First-principles data

| compound | symmetry | case | functional | result | expt. |
|---|---|---|---|---|---|
| Sr3SiO | Pnma | - | HSE06 hybrid DFT | computed direct band gap 0.69 eV; computed band gap with SOC 0.69 eV | band gap 0.84 eV (powder, diffuse reflectance), optical gap 0.84 eV (from a Tauc plot for a direct gap, at room temperature, by diffuse reflectance, on a pressed powder) |
| Pa4HfV4Si3O28 | #146 | - | r2SCAN meta-GGA | density ρ 4.07 g/cm³; formation energy ΔEcp relative to the most competing phases 60 meV atom⁻¹; cohesive energy per atom 6.74 eV/atom | - |
| BaAgScTe3 | #63 | - | r2SCAN+rVV10 | formation energy -1.35 eV/atom | - |
| ThPd3Be2 | #191 | - | r2SCAN meta-GGA | formation energy -0.66 eV/atom | - |
| PtAs2 | Pa-3 | - | r2SCAN+rVV10 | modulus of elasticity in shear 101 GPa; modulus of elasticity in tension 251 GPa | - |
| Zr3CuBe5 | P-62m | (10-11) surface | r2SCAN meta-GGA | surface formation energy 2.18 J m-2 | - |
| BaSrInO3Cl | #129 | - | r2SCAN+rVV10 | formation energy -2.67 eV/atom | - |
| Y3Ni2RhSb3 | #119 | (100) face, no spin | r2SCAN meta-GGA | surface formation energy 1.27 J m-2 | - |